Simulation summary

Compound & Symmetry & Case & Method & Remark & Result & measured \\
\hline
orthorhombic W2Mo intermetallic & No. 65 & - & PET-MAD-S 1.6 (machine-learned potential) & - & average volume per atom 16 A^3/atom & - \\
tetragonal Ba2HfZrO6 (barium hafnium zirconium oxide) & No. 123 & - & GGA-PBE & - & computed energy band gap 3.3 eV & - \\
rhombohedral CaMgGe2Si2 & No. 160 & - & GGA-PBEsol & - & formation energy per atom -0.2 eV atom⁻¹ & - \\
HfTiCN & P3m1 & - & GGA-PBEsol & - & unit-cell edge length a 3.073 Å; unit cell dimension c 5.267 Å; crystallographic density Dx 9.728 g/cm3; nearest-neighbor distance averaged over all atoms 2.187 Å; mean interatomic distance between titanium and its 6 nearest neighbouring atoms 2.174 Å & - \\
rhombohedral Sb2SSeTe & No. 160 & atomically thin sheet, N = 3 layers & PBE+D3 & doubtful & ionization energy 4.7 eV & - \\
pre-perovskite PbTiO3 & I4/m & Ge substituting for Pb, 1 in 8 & GGA-PBE & - & unit-cell edge length a 12.73 Å; unit cell dimension c 3.781 Å; average distance from the dopant site to its 5 nearest neighbors 2.372 Å; relative variation of the volume per atom 0.194 % & - \\
NaLiAsPN4 & I-4 & (100) surface, 9.9 Å film & GGA-PBEsol & - & γ_surf 1.8 J m⁻² & - \\
tetragonal TiNbRu2 intermetallic & No. 123 & Au replacing Ru, on 1 of 16 sublattice sites & GGA-PBEsol & - & substitution energy 1.0 eV & - \\
rhombohedral Zr2CN (10-10) surface & No. 166 & film thickness 3.8 Å & GGA-PBE & - & density of states N(E) averaged over approximately EF ± 0.2 eV 0.367 states/eV per atom & - \\
monoclinic ScGaO3 (scandium gallium oxide) & No. 12 & (100) face, film thickness 18.8 Å & MACE-MPA-0 (machine-learned potential) & - & γ_surf 0.5 J m⁻² & - \\
TiCrO4 & Pmn21 & (100) surface, 5.8 Å film & WC & - & ionization energy 5.4 eV & - \\
marcasite iron ditelluride & No. 58 & - & GGA-PBEsol & - & average volume per atom 20 A^3/atom & volume = 21.44 Å³/atom (diffraction) \\
SrHfSe6 & - & sheet & GGA-PBE & doubtful & work function Φ 6.1 eV & - \\
orthorhombic TaNbAsP & No. 44 & - & RPBE & doubtful & average Fermi velocity 3.225 10⁵ m/s & - \\
orthorhombic HfNCl (hafnium nitride chloride) & No. 59 & atomically thin sheet, N = 2 layers & GGA-PBE & - & E_vac − E_CBM 3.9 eV & - \\
tetragonal IrCoSi4 (iridium cobalt silicide) & No. 123 & - & r²SCAN & - & average volume per atom 14 A^3/atom & - \\